Compound  Space group  Case  Functional  Result  experimental value
beta-Si3N4  P63/m  +2% uniaxial strain along [11-20]  GFN1-xTB (tight binding)  cell volume per atom 11 Å^3/atom  unstrained Si3N4 (P63/m): volume = 10.39 Å³/atom (200 K, diffraction)
CsCl-type ZrCu  -  ε_[110] = -1.6%, uniaxial  DFT-PBE  density of states within about 0.2 eV of the Fermi energy 1.396 states/eV per atom; mean Fermi speed 2.916 10⁵ m/s; strain energy 3.193 meV/atom; longitudinal stress in uniaxial tension (+) or compression (−) -1.041 GPa  -
Al4NP2Sb  P-4m2  -  DFT (r2SCAN)  cell volume per atom 19 Å^3/atom  -
CrB-type NiB  -  -  DFT (r2SCAN)  cell volume per atom 8 Å^3/atom  volume = 8.02 Å³/atom (diffraction)
tetragonal SiO₂  I4₁/amd  ε_biax = +1.5% in the (100) plane  DFT-PBEsol  cell volume per atom 9 Å^3/atom  unstrained SiO2 (P3221): volume = 12.56 Å³/atom (298 K, diffraction)
SnSe₂  -  sheet, biaxially strained in plane by +6%  optB88-vdW  calculated bandgap 0.8 eV  -
2H-GaP  -  -  SevenNet-l3i5+D3(BJ) (machine-learned potential)  frequency of the lowest Γ-point optical mode (negative values denote imaginary frequencies) 80.98 1/cm  -
hexagonal ordered W₀.₅Mo₀.₅Te₂  P-6m2  -  rev-vdW-DF2  electron band mass 0.46 m_0  -
trigonal Sn₆O  P-31m  P = 4 GPa  SevenNet-0 (machine-learned potential)  cell volume per atom 22 Å^3/atom  -
tetragonal MgCl₂  P4₂/mnm  ε_biax = +1% in the (001) plane  PBEsol+D3  hole conductivity effective mass (directional harmonic mean) 1.431 m_0; strain energy 0.855 meV/atom; mean in-plane stress σ_∥ (positive = tensile) 0.723 GPa  -
rhombohedral Co₈Nb₂TaTi  R3m  -  WC  calculated bandgap 0.0 eV  -
tetragonal SnRh₂Ir  I4/mmm  ε_[001] = +2.4%, uniaxial  DFT-PBE  cell volume per atom 16 Å^3/atom  -
hexagonal Ba₃BPO₃  P6₃/mmc  -  r2SCAN+rVV10  B_0 51 GPa  -
cubic TaGe  F-43m  -  PET-OMat-S (machine-learned potential)  formation energy 1.0 eV/atom  -
ε-NbN  -  -  PET-OMAD-S (machine-learned potential)  formation energy -1.2 eV/atom  NbN (ε, hexagonal, P63/mmc): formation enthalpy = -236.6 kJ/mol
Ge4WSiO8  P2/m  -  PET-MAD-S 1.6 (machine-learned potential)  B_0 84 GPa  -
hexagonal Nb₂TaCN₂  P-6m2  -  DFT-PBE  density of states within about 0.2 eV of the Fermi energy 0.423 states/eV per atom  -
trigonal ordered MoS₁.₅Se₀.₅  P3m1  ε_[1-100] = -0.5%, uniaxial  PBE+D3(BJ)  a 3.168 Å; unit cell dimension c 12.24 Å; calculated density 5.712 g/cm3; ⟨d_NN⟩ 2.417 Å; min. Mo–1NN distance 2.393 Å; maximum first-shell Mo–neighbour separation r_max 2.519 Å  -
monoclinic GaSc₂AlN₄  C2/m  -  DFT-PBEsol  cell volume per atom 10 Å^3/atom  -
tetragonal BiCaK  P4/nmm  -  DFT-PBEsol  formation energy -0.7 eV/atom  -
trigonal GaAl₄YN₆  P3m1  -  HSE06@PBE  calculated minimum direct band gap 3.889 eV  -
c-BP  -  ε_biax = +1.5% in the (001) plane  DFT-PBE  calculated minimum direct band gap 3.170 eV  BP (F-43m): smallest direct gap = 4.25 eV (film, photo- and electroreflectance)
trigonal Bi₂Mg₂Eu  P-3m1  ε_biax = +2.4% in the (0001) plane  DFT (r2SCAN)  net magnetization 1.4 μ_B/atom  unstrained Bi2Mg2Eu (trigonal CaAl2Si2-type, P-3m1): saturation moment per atom = 1.36 μB (single crystal, 2 K, SQUID magnetometry)
monoclinic GaInTe₃  C2/m  -  DFT (r2SCAN)  cell volume per atom 32 Å^3/atom  -